Compound  Symmetry  Theory  Shear modulus G [GPa]  Modulus of elasticity [GPa]  observed
Ba₂ScZr₂N₃  #129  r2SCAN  27  67  -
fluorite-type CuAl₂  -  r2SCAN  62  156  CuAl2 (I4/mcm): shear modulus 41.4 GPa (4.2 K, ultrasonic pulse-echo); CuAl2 (theta phase, I4/mcm): Young's modulus 109.9 GPa (4.2 K, pulse-echo-overlap ultrasound)
rocksalt HfN  -  r2SCAN  164  413  shear modulus 174 GPa (rock salt), Young's modulus 464 GPa (NaCl type)
PdIn₃  #62  r2SCAN  28  76  -